Calculated properties

When the (001) surface of NbWMo2C2 (P21) (6.1 Å film) is calculated with HSE06 hybrid DFT, the computed band gap is 0.00 eV. We ran DFT-LDA on a 2D form of Cu2Ca3O4Br2 (I4/mmm) (thickness 1 layer) and found that its density of states within about 0.2 eV of the Fermi level is 0.146 states/eV per atom. We ran MS1 on Sc2Te3 (C2/m) (remark: doubtful: it includes the strain energy of another functional's geometry) and found that its formation energy is -1.31 eV per atom. We ran DFT (PBEsol) on Ta substituting for Ni (14-fold site) in Ti3Ni4 (R-3) (1 in 16) and found that its density of states within about 0.4 eV of the Fermi level is 0.983 states/eV per atom. When GaAuSc (P-6m2) is calculated with DFT-LDA, the density of states within about 0.4 eV of the Fermi level is 0.537 states/eV per atom. When neutral V_La (next to 8 La and 4 Mg) in YLa2Mg (P4mm) (32-atom host supercell, chemical potentials taken from the elemental phases) is calculated with DFT (PBEsol), the formation energy is 1.57 eV. We ran PET-OMat-S (machine-learned potential) on Se substituting for Si in 2H-SiC (P63mc) (1 in 18) and found that its substitution energy is 5.00 eV. When AlGa2 (P4/mmm) is calculated with HSE06 hybrid DFT, the computed band gap is 0.00 eV. When Co_Ni (3-fold site) in AgNi2IrO6 (R3) (12.5% Co-doped) is calculated with DFT (PBEsol), the density of states within about 0.4 eV of the Fermi level is 0.718 states/eV per atom, the spin polarisation near the Fermi level is -12.94 %, the net spin moment of the cell is 5.131 μB and the largest spin moment on one atom is 2.046 μB. When BiScZrLa2Sb (Imm2) is calculated with HSEsol, the density of states within about 0.4 eV of the Fermi level is 0.987 states/eV per atom and the energy of mixing from La2Sc2BiSb and La2Zr2BiSb in the I4mm structure is 30.01 meV/atom. We ran DFT (PBEsol) on Mg_Ti in tetragonal TiBaO3 (P4mm) (25% Mg-doped) and found that its net spin moment of the cell is 1.994 μB and its largest spin moment on one atom is 0.114 μB. We ran r2SCAN meta-GGA on RhF3 (Fd-3m) and found that its lattice constant a is 10.27 Å. We ran HSE06 hybrid DFT on a 2D form of GeS (remark: doubtful) and found that its ionization potential is 7.07 eV. We ran DFT (PBEsol) on the (100) face of Pd5Se (C2/m) (thickness t = 11.5 Å) and found that its work function is 4.73 eV. When the (101) face of ZnCu4La5 (P4/mmm) (thickness t = 14.1 Å) is calculated with vdW-DF (remark: doubtful: it includes the strain energy of another functional's geometry), the surface energy is 1.29 J/m². We ran DFT-LDA on alpha-MnS (Fm-3m) and found that its volume is 14.2 Å³ per atom. Experiment gives MnS (Fm-3m) a volume of 17.82 Å³/atom (diffraction).